First-principles data

Within r2SCAN+D3(BJ), C16H4Cl4N4 in #2 (+1% biaxial strain in the (001) plane) is found to have an average volume per atom of 12.6 Å3/atom. As measured, unstrained C16H4Cl4N4 (P-1) has a volume of 12.89 Å³/atom (296 K, diffraction).
Y3Co7Cu2 in R-3m was studied in GGA-PBEsol, where its average volume per atom equals 14.0 Å3/atom.
Within optB88-vdW, BaCu2O2 in #141 (+3% uniaxial strain along [001]) is found to have an average volume per atom of 16.7 Å3/atom. Experimentally, unstrained BaCu2O2 (I41/amd) has a volume of 16.48 Å³/atom (diffraction).
Au3Ag4Cu2Sb3 in #156 was studied in HSE, where its average volume per atom equals 19.3 Å3/atom.
AgH2OCl in #51 was studied in PET-MAD-S 1.6 (machine-learned potential), where its average volume per atom equals 14.2 Å3/atom.
Within GGA-PBEsol, monostrontium ruthenate in #74 is found to have an average volume per atom of 11.9 Å3/atom. When SrRuO3 (Pnma) is measured, the volume is 12.08 Å³/atom (diffraction).
Within r²SCAN, NaAgF2 in #51 is found to have an average volume per atom of 13.8 Å3/atom.
niobium trialuminide in #25 was studied in GGA-PBEsol, where its average volume per atom equals 16.2 Å3/atom.
Within r²SCAN, Ti3Ru3IrPt2Sn3 in Imm2 (+2.25% uniaxial strain along [100]) is found to have an average volume per atom of 15.9 Å3/atom.
Within MACE-MPA-0 (machine-learned potential), MgTi3Fe8 in R3m is found to have an average volume per atom of 13.1 Å3/atom.
Within r2SCAN+D3(BJ), SnSSe in C2/m is found to have an average volume per atom of 24.7 Å3/atom.
Within r²SCAN, Hf6CO2 in #162 is found to have an average volume per atom of 15.6 Å3/atom.
Within GGA-PBEsol, TaTi5 in P6/mmm is found to have an average volume per atom of 16.7 Å3/atom.
CaSnC2O6 in #148 (+1.5% biaxial strain in the (0001) plane) was studied in SevenNet-l3i5 (machine-learned potential), where its average volume per atom equals 13.8 Å3/atom.
Ti3VAu2 in #8 was studied in HSE, where its average volume per atom equals 16.2 Å3/atom.
Within GGA-PBEsol, MnFe2Ni8 in #12 (+2.4% uniaxial strain along [100]) is found to have an average volume per atom of 10.8 Å3/atom.